DFT results

GaAlN2 (P3m1), -2% biaxial strain in the (0001) plane / HSE06@PBE / calculated min. direct gap: 4.325 eV
O6 Pb1 Sr1 Ti2 (I-42m), (001)-plane biaxial strain: +4.5% / PBEsol / calculated min. direct gap: 1.747 eV
Bi2 O6 Te1 (Cmce) / rev-vdW-DF2 / calculated min. direct gap: 1.273 eV
Hg1 Pb1 Se1 Te1 (Pmm2) / SCAN (remark: doubtful: the gap is so narrow that the bands may be crossed or inverted) / calculated min. direct gap: 1.022 eV
Cd2 Se1 Te1 (P3m1), (0001)-plane biaxial strain: +0.8% / PBE+D3(BJ) / calculated min. direct gap: 0.213 eV
Cd1 Mg1 Se4 Zn2 (P-42m), under biaxial strain of +2.4% in the (110) plane, other dimensions fixed / SCAN / calculated min. direct gap: 1.439 eV
P4S5 (tetraphosphorus pentasulfide) (P2_1/m), sheared by +1.8% between the [100] and [010] axes / LAK / calculated min. direct gap: 2.750 eV
Hf1 O6 Pb1 Sn1 Sr1 (Pmmm) / r2SCAN / calculated min. direct gap: 4.003 eV
Cu2 Hf1 Se4 Zn1 (I-4), +2% [001] uniaxial strain / PBEsol / calculated min. direct gap: 1.256 eV
Al3 Ga1 N4 (P3m1), (0001)-plane biaxial strain: -1.5% / HSE06@PBE / calculated min. direct gap: 4.773 eV; vs experimental value: Al0.75Ga0.25N (alloy, wurtzite, P63mc): band gap = 5.25 eV (film, 300 K, deep-UV photoluminescence)
buetschliite (K2CaC2O6), +1.5% [1-100] uniaxial strain / HSE06@PBE / calculated min. direct gap: 6.421 eV
Al1 B1 Ga1 N3 (P3m1) / HSE06 / calculated min. direct gap: 4.731 eV
SiS2 (P21/c), +1% biaxial strain in the (100) plane / B3LYP / calculated min. direct gap: 4.666 eV
stannite-type copper zinc tin selenide, (110)-plane biaxial strain: -2.4% / HSE03 / calculated min. direct gap: 0.330 eV; vs experimental value: unstrained Cu2ZnSnSe4 (tetragonal, I-4): band gap = 1.0 eV
Al1 Ga1 O6 Sc2 (P-6m2) / HSE06 / calculated min. direct gap: 5.383 eV
Ge1 Mg2 O6 Si1 (R3) / GW (G0W0@PBE) / calculated min. direct gap: 7.745 eV